Computed values

When Ti<sub>4</sub>TaV<sub>3</sub>Mn<sub>2</sub> (Amm2) (ε_[100] = +1%, uniaxial) is calculated with HSE06, the theoretical energy gap is 0.00 eV. We ran Stillinger-Weber (force field) on Cd<sub>4</sub>HgSeTe<sub>4</sub> (I-4) (+2.4% uniaxial deformation along [110], cell otherwise fixed) and found that its E(ε) − E(0) is 4.070 meV atom⁻¹ and its σ (uniaxial, tension positive) is 1.641 GPa. When MoTi3CN (Amm2) is calculated with PBEsol, the frequency of the lowest Γ-point optical mode (negative values denote imaginary frequencies) is -25.64 cm-1. We ran r²SCAN on TiGe<sub>2</sub> (I4/mmm) (lattice fixed to that of WGe<sub>2</sub>) and found that its mean nearest-neighbour (NN) spacing is 2.688 Å and its average Ti-site bond length (10 nearest neighbors) is 2.714 Å. When CdZn<sub>4</sub>S<sub>2</sub>Te<sub>3</sub> (R3m) is calculated with WC, the effective mass of electrons is 0.10 m0. We ran r²SCAN+SOC on MnAl (Pm-3m) (+1% isotropic strain within the (111) plane) and found that its total magnetic moment per atom is 1.67 μB per atom. We ran PET-MAD-S 1.6 (machine-learned potential) on Ga<sub>4</sub>AlAs<sub>3</sub>Sb<sub>2</sub> (R3m) and found that its elastic stiffness c44 is 32.79 GPa, its isotropic Poisson ratio (VRH) is 0.245, its empirically estimated Vickers hardness is 5.458 GPa, its aggregate compressional wave velocity V<sub>P</sub> is 4.580 km/s, its aggregate shear-wave velocity V<sub>S</sub> is 2.663 km/s and its Debye characteristic temperature from elastic data is 299.9 K. We ran LDA on ScIr<sub>2</sub>In (P4/mmm) and found that its formation energy is -0.69 eV per atom. We ran r²SCAN+D3(BJ) on RbMgH<sub>2</sub>F (P4/mmm) and found that its volume per atom is 13.3 Å^3/atom. We ran r²SCAN+D3(BJ) on MgBe<sub>2</sub>HgTe<sub>4</sub> (P-42m) (remark: doubtful) and found that its effective mass of electrons is 0.15 m0. We ran PBEsol on ZrCuSi (P-6m2) and found that its formation energy is -0.69 eV per atom. When HfAg (P2<sub>1</sub>/m) (lattice fixed to that of HfPd) is calculated with HSE12s, the theoretical energy gap is 0.00 eV. We ran HSE06 on B2 CoAl (+3% biaxial strain in (111), no Poisson relaxation) and found that its frequency of the lowest Γ-point optical mode (negative values denote imaginary frequencies) is 290.6 cm-1. When RuNi<sub>2</sub>Cu (P-6m2) (ε_[1-100] = -1.5%, uniaxial) is calculated with r²SCAN, the density of states N(E) averaged over approximately E<sub>F</sub> ± 0.2 eV is 1.002 states/eV per atom, the Fermi velocity averaged over the Fermi surface is 3.421 10⁵ m/s, the unscreened plasma energy averaged over polarisation directions is 6.160 eV, the ρ × λ (directional average) is 6.435 10⁻¹⁶ Ω m², the E(ε) − E(0) is 1.925 meV atom⁻¹ and the σ (uniaxial, tension positive) is -3.714 GPa. We ran PET-OMat-S (machine-learned potential) on La<sub>2</sub>AuCu (Pm) and found that its volume per atom is 26.6 Å^3/atom. We ran HSE06 on PbCd<sub>3</sub>Se<sub>2</sub>Te<sub>2</sub> (Cm) and found that its volume per atom is 26.9 Å^3/atom. When BaSr<sub>2</sub>CaSe<sub>4</sub> (Cmmm) (+1.5% isotropic strain within the (010) plane) is calculated with PBEsol, the E(ε) − E(0) is 4.531 meV atom⁻¹ and the avg. in-plane stress (+ = tension) is 1.556 GPa. When Mg2RuGa3 (R-3m) is calculated with MS-PBEl, the density of states N(E) averaged over approximately E<sub>F</sub> ± 0.2 eV is 0.371 states/eV per atom. In experiments on unstrained Cu2ZnSnS4 (I-4), the volume is 20.02 Å³/atom (293 K, diffraction). When kesterite Cu<sub>2</sub>ZnSnS<sub>4</sub> (+2.4% isotropic strain within the (001) plane) is calculated with BEEF-vdW, the volume per atom is 21.3 Å^3/atom. We ran HSE06 on Sc2LaNi (P4mm) and found that its theoretical energy gap is 0.00 eV. We ran PBEsol on LaAg2Al2 (I4/mmm) and found that its frequency of the lowest Γ-point optical mode (negative values denote imaginary frequencies) is 58.60 cm-1. We ran SevenNet-0 (machine-learned potential) on BaSrCuO<sub>2</sub>Se (I4/mmm) and found that its formation energy is -1.80 eV per atom. When CsRbTe (P4/nmm) is calculated with PBEsol, the frequency of the lowest Γ-point optical mode (negative values denote imaginary frequencies) is 40.53 cm-1, the orientationally averaged electronic relative permittivity ε<sub>r</sub>,∞ is 3.598, the long-wavelength index of refraction (isotropic average) is 1.897 and the birefringence n<sub>∥</sub> − n<sub>⊥</sub> relative to the optic axis is 0.003. When NbTiSi (I4/mmm) is calculated with PBEsol, the bulk modulus is 176 GPa.